{"compound": "zinc blende AlAs", "space_group": "F-43m", "system": "under biaxial strain of +0.8% in the (110) plane", "method": "PBE0@PBE", "calculated energy gap [eV]": 2.7, "observed": "unstrained AlAs (cubic, F-43m): band gap 2.16 eV (indirect)"}
{"compound": "scheelite-type O4PbW", "space_group": "I41/a", "method": "DFT-PBEsol", "calculated energy gap [eV]": 3.1, "observed": "band gap 4.7 eV (thermoluminescence and photocurrent)"}
{"compound": "AgGeHf", "space_group": "I4/mmm", "method": "DFT-PBEsol", "calculated energy gap [eV]": 0.0}
{"compound": "InGa3O6", "space_group": "Cm", "system": "-3% uniaxial strain along [001]", "method": "HSE06@PBE", "calculated energy gap [eV]": 2.8, "observed": "(In0.25Ga0.75)2O3 (alloy): band gap 4.55 eV (PLD film)"}
{"compound": "ordered Mg0.5Zn0.5Se", "space_group": "P3m1", "method": "DFT-HSE06", "calculated energy gap [eV]": 2.7}
{"compound": "ordered Ge2.5Sn0.5N4", "space_group": "Pm", "system": "(100)-plane biaxial strain: +1%, cell clamped out of plane", "method": "DFT-HSE06", "calculated energy gap [eV]": 2.5}
{"compound": "CoCr2Pb", "space_group": "Fm-3m", "method": "optB86b-vdW", "calculated energy gap [eV]": 0.0}
{"compound": "LaScBr4Cl2", "space_group": "Pm", "system": "+1.5% uniaxial strain along [001], other dimensions held", "method": "DFT (LDA)", "calculated energy gap [eV]": 2.2}
{"compound": "Sc2InAlN4", "space_group": "Pmmm", "system": "at 15 GPa", "method": "DFT-HSE06", "calculated energy gap [eV]": 1.9}
{"compound": "TiGeO4", "space_group": "P-421m", "system": "on the lattice of HfGeO4", "method": "PBE+U", "calculated energy gap [eV]": 1.7}
{"compound": "GeSiO4", "space_group": "Cmmm", "method": "GW (G₀W₀@LDA)", "calculated energy gap [eV]": 5.5}
{"compound": "ordered LiCl0.5Br0.5", "space_group": "Amm2", "method": "DFT-PBEsol", "calculated energy gap [eV]": 4.2}